First-principles data

crystal & symmetry & case & functional & remark & result & experimental value \\
\hline
MgTeO$_4$ & I-4 & constrained to the MgSeO$_4$ lattice & HSE06+BSE & - & binding energy E$_b$ of the lowest-energy direct exciton 2.691 eV; excitation energy of the lowest-lying bright excitonic state 3.327 eV & - \\
Au2BeSiTe4 & I-4, No. 82 & same cell size and shape as BeAg2SiTe4 & DFT-LDA & - & calculated E$_{gap}$ 0.0 eV & - \\
Zn2HfO4 & Imma & - & r²SCAN & doubtful: two programs disagree under PBEsol & mean κ$_{lat}$ (T = 300 K) 6.017 W/m·K; mean phonon thermal conductivity κ$_{ph}$ at room temperature, excluding phonon-isotope scattering 6.060 W/m·K & - \\
rock-salt GaTe & - & -1% [111] uniaxial strain & GGA-PBEsol & - & calculated E$_{gap}$ 0.0 eV & unstrained GaTe (C2/m): band gap 1.69 eV (298 K) \\
Te$_4$As$_3$PSe$_2$ & Cm & - & r²SCAN+D3(BJ) & - & formation enthalpy 0.0 eV per atom & - \\
HfSeH$_2$ & R-3m & - & PET-OMAD-S+D3(BJ) (machine-learned potential) & - & min. optical phonon freq. at Γ (imag. as negative) 54.95 1/cm & - \\
Zn$_2$Pt$_2$IrNiTa$_2$ & C222 & biaxially strained by -1.6% in the (001) plane & GGA-PBEsol & - & calculated E$_{gap}$ 0.0 eV & - \\
ScKSe$_2$ & R-3m & - & r²SCAN & - & ε(0) 14 & - \\
ordered In$_{0.4}$Ga$_{0.6}$N & R3m & - & r²SCAN & - & calculated E$_{gap}$ 0.5 eV & In0.4Ga0.6N (alloy, P63mc): band gap 2.05 eV (film, optical transmission) \\
NiHfSrAs$_2$ & I-4m2 & - & r²SCAN+rVV10 & - & mean atomic volume 21 A^3/atom & - \\
Cd$_6$SSe$_5$ & P3m1 & - & DFT-LDA & doubtful: it includes the strain energy of another functional's geometry & formation enthalpy -0.5 eV per atom & - \\
cubic antiperovskite Sr$_3$SiO & - & - & DFT-LDA & - & incompressibility 58 GPa & - \\
InZnAgZr & P4mm & - & r²SCAN+SOC & - & calculated E$_{gap}$ 0.0 eV & - \\
Ta4AlW5 & P4/mmm & - & GGA-PBEsol & - & incompressibility 252 GPa & - \\
In2NAs & P-4m2 & -1.6% biaxial strain in the (001) plane & PBEsol+SOC & - & density of electronic states g(E) within roughly 0.2 eV on either side of the Fermi level 0.211 states/eV per atom; ⟨v$_F$⟩ 2.962 10⁵ m/s & - \\
GaAl$_3$Au$_4$Mg$_4$ & P-43m & - & r²SCAN & - & lattice constant a 6.192 Å; theoretical density 7.245 g cm⁻³; mean nearest-neighbour distance 2.672 Å & - \\
Al$_2$AgBa & R-3m & - & PET-OMat-S (machine-learned potential) & - & stiffness matrix element C44 17.23 GPa; Voigt-Reuss-Hill Poisson ratio ν$_{VRH}$ 0.270; longitudinal sound speed in the polycrystalline material 3.873 km/s; S-wave velocity of the polycrystalline material 2.174 km/s; Debye temperature from elastic constants 239.2 K & - \\
AlMgCu$_6$ & P-6m2 & - & PET-OMAD-S (machine-learned potential) & - & min. optical phonon freq. at Γ (imag. as negative) 103.6 1/cm & - \\
Zn5Si & P-62m & - & PET-OMat-S (machine-learned potential) & - & stiffness matrix element C11 102.6 GPa; stiffness matrix element C12 97.56 GPa; stiffness matrix element C13 46.30 GPa; stiffness matrix element C33 59.84 GPa; stiffness matrix element C44 -0.24 GPa & - \\
Na2HfWO6 & R-3 & - & TPSSh & - & mean atomic volume 12 A^3/atom & - \\
ordered Al$_{0.5}$Sc$_{0.5}$N & C2/m & biaxially strained by +1.5% in the (100) plane & r²SCAN & - & total energy per atom referenced to zero strain 7.656 meV per atom; average in-plane stress (tensile positive) 7.998 GPa & - \\
Hg$_3$PbS$_2$Te$_2$ & Amm2 & - & PET-OMAD-S (machine-learned potential) & without LO-TO splitting & top zone-centre optical mode 269 1/cm & - \\
RbCd$_4$P$_2$Bi & R-3m & - & r²SCAN & - & theoretical density 5.925 g cm⁻³; mean nearest-neighbour distance 2.763 Å; lattice constant a 4.499 Å; cell parameter along the c axis 38.66 Å; average distance from the Bi site to its 6 nearest neighbors 2.975 Å & - \\
Tl$_2$MgCaBr$_5$Cl & P1 & - & GGA-PBEsol & - & S-wave velocity of the polycrystalline material 1.216 km/s; Debye temperature from elastic constants 130.6 K & - \\